DFT results

Experiment gives CsCd4As3 (P4/mmm) a = 4.499, c = 10.787 Å (200 K, diffraction). CsCd4As3 (P4/mmm) was studied in DFT-LDA, where its unit-cell parameter a equals 4.424 Å, its cell parameter along the c axis equals 10.52 Å, its mass density equals 6.515 g/cm^3 and its mean nearest-neighbour distance equals 2.824 Å.

Within r2SCAN meta-GGA, Hf2ZrWC4 (C2/m) (-1.5% biaxial strain in the (100) plane) is found to have a unit-cell parameter a of 10.82 Å, a b-axis lattice constant of 3.181 Å, a cell parameter along the c axis of 5.506 Å, a mass density of 12.09 g/cm^3, a mean nearest-neighbour distance of 2.238 Å and a shortest Zr–X distance (X in the first shell) of 2.286 Å.

orthorhombic ordered Sn0.5Ge0.5S (Pmn21) was studied in r2SCAN meta-GGA, where its calculated E_g equals 1.15 eV.

Within PET-OMAD-S+D3(BJ) (machine-learned potential), trigonal SnNCl (P3m1) (-3% uniaxial strain along [1-100], other dimensions held) is found to have an energy relative to the unstrained structure of 10.13 meV per atom and a uniaxial stress (+ tensile, − compressive) of -6.403 GPa.

Within mBJ, monoclinic HfVO4 (hafnium vanadium oxide) (Cm) is found to have a magnetic moment per atom of 0.17 μB per atom.

tetragonal Ag2AlGaTe4 (silver aluminum gallium telluride) (I-4) was studied in GGA-PBE, where its E_f equals -0.32 eV/atom.

Within MACE-MPA-0 (machine-learned potential), monoclinic RuCoNi intermetallic (C2/m) (+3% uniaxial strain along [010]) is found to have a cell volume per atom of 12.2 Å³/atom.

Within HSE06@PBE, InAlSb2 (P-4m2) (-0.75% biaxial strain in the (001) plane) is found to have a calculated E_g of 0.90 eV.

rhombohedral Mg2AsI (R3m) (at 2 GPa) was studied in GGA-PBEsol, where its calculated E_g equals 0.84 eV.

Within GGA-PBE, ZrHfO4 (P-4m2) (at 6 GPa) is found to have a unit-cell parameter a of 3.576 Å, a cell parameter along the c axis of 5.168 Å, a mass density of 8.383 g/cm^3, a mean nearest-neighbour distance of 2.070 Å, a shortest Zr–X distance (X in the first shell) of 2.075 Å and a longest Zr–neighbour distance in the first coordination sphere of 2.075 Å.

Within GFN1-xTB (tight binding), Ge3Sn (P3m1) is found to have a cell volume per atom of 26.1 Å³/atom.

Nb2TiVSe8 (C2/m) (+1.5% biaxial strain in the (001) plane) was studied in GGA-PBEsol, where its cell volume per atom equals 20.9 Å³/atom.